DFT results

Calculations on Pd2LaSbAs in P4/nmm with OFR2 (remark: doubtful: it includes the strain energy of another functional's geometry) yield a formation energy of -0.98 eV/atom. With PBEsol, we obtain for In2Al2CuNiCo2 in Pm (superlattice with 2/2 periodicity) a formation energy of -0.21 eV/atom. Calculations on LuNbCo4 in F-43m with PBEsol yield a formation energy of -0.19 eV/atom. With r2SCAN, we obtain for GaPdNiSrSi in P4/nmm (superlattice with 1/1 periodicity) a formation energy of -0.65 eV/atom. Calculations on Pb2SeS in R-3m (1 + 1 superlattice) with RPA@r2SCAN yield a formation energy of -0.67 eV/atom. Calculations on AlCo2Fe in Fm-3m with PBEsol yield a formation energy of -0.35 eV/atom. Experiment gives AlCo2Fe (alloy, Pm-3m) a formation enthalpy of -90 kJ/mol (298 K, high-temperature direct synthesis calorimetry). Calculations on LaYCd6 in P4/nmm (2 + 2 superlattice) with HSE06 yield a formation energy of -0.35 eV/atom. With RPA@PBEsol, we obtain for IrFeHf2 in Fm-3m (remark: doubtful: it includes the strain energy of another functional's geometry) a formation energy of -0.62 eV/atom. Calculations on Pd2Ti in I4/mmm with optPBE-vdW yield a formation energy of -0.63 eV/atom. Calculations on AlNiCoTa in F-43m (superlattice with 1/1 periodicity) with PBEsol yield a formation energy of -0.45 eV/atom. With TM, we obtain for CdTlAu2Sc4 in P4/mmm (superlattice with 2/2 periodicity) (remark: doubtful: it includes the strain energy of another functional's geometry) a formation energy of -0.51 eV/atom. With SCAN+rVV10, we obtain for SnPb2MgSe4 in C2/m (remark: doubtful: it includes the strain energy of another functional's geometry) a formation energy of -0.70 eV/atom. Calculations on ScInTe2 in P-3m1 (3 + 3 superlattice) with PBEsol yield a formation energy of -0.77 eV/atom. With revTPSS, we obtain for InCdZr6 in Pm-3 (superlattice with 1/1 periodicity) (remark: doubtful: it includes the strain energy of another functional's geometry) a formation energy of -0.20 eV/atom. With PET-OMAD-S (machine-learned potential), we obtain for GaIrSi in P2/c (superlattice with 2/2 periodicity) a formation energy of -0.53 eV/atom. Calculations on CdMo3 in Pm-3n with r2SCAN yield a formation energy of 0.35 eV/atom. Calculations on BiAgSrSe3 in P2_1/m with SevenNet-0+D3(BJ) (machine-learned potential) yield a formation energy of -0.89 eV/atom. Calculations on Co2TiAsP in P3m1 (superlattice with 1/1 periodicity) with PBEsol yield a formation energy of -0.70 eV/atom. With RPA@r2SCAN, we obtain for Mg2ZnTi in P4/mmm (remark: doubtful: it includes the strain energy of another functional's geometry) a formation energy of 0.02 eV/atom. With PBEsol, we obtain for Mn4Pt in I4/m (remark: not the ground state; doubtful) a formation energy of -0.05 eV/atom. With AM05, we obtain for Al3ZrHf in C2 (superlattice with 4/4 periodicity) (remark: doubtful: it includes the strain energy of another functional's geometry) a formation energy of -0.48 eV/atom. Calculations on WTaS4 in R3m (superlattice with 1/1 periodicity) with optB88-vdW (remark: doubtful: it includes the strain energy of another functional's geometry) yield a formation energy of -1.09 eV/atom. With r2SCAN, we obtain for CuNi3Ca2Ge2 in P3m1 a formation energy of -0.41 eV/atom. With PBEsol, we obtain for Rh5Pb in Cmmm a formation energy of 0.08 eV/atom. Calculations on VNiGe in P-6m2 with LAK (remark: doubtful: it includes the strain energy of another functional's geometry) yield a formation energy of -0.17 eV/atom. With PBEsol, we obtain for IrGeP in Pmn21 a formation energy of -0.54 eV/atom. With HSE06, we obtain for Bi2HgZnSr2Na2 in P-4m2 (superlattice with 2/2 periodicity) a formation energy of -0.57 eV/atom. Calculations on Ni4Fe in I4/m with PBEsol yield a formation energy of -0.04 eV/atom. With PBEsol, we obtain for FeNiZn4CdAg in Pmm2 (2 + 2 superlattice) a formation energy of 0.04 eV/atom. Calculations on CoFeNbMg in P4/mmm (superlattice with 2/2 periodicity) with r2SCAN yield a formation energy of 0.15 eV/atom. Calculations on Cu3Ni3C2 in R-3 (2 + 2 superlattice) with r2SCAN yield a formation energy of 0.30 eV/atom. With PBEsol, we obtain for Mn4ZrLa in Pmma (superlattice with 2/2 periodicity) a formation energy of 0.08 eV/atom.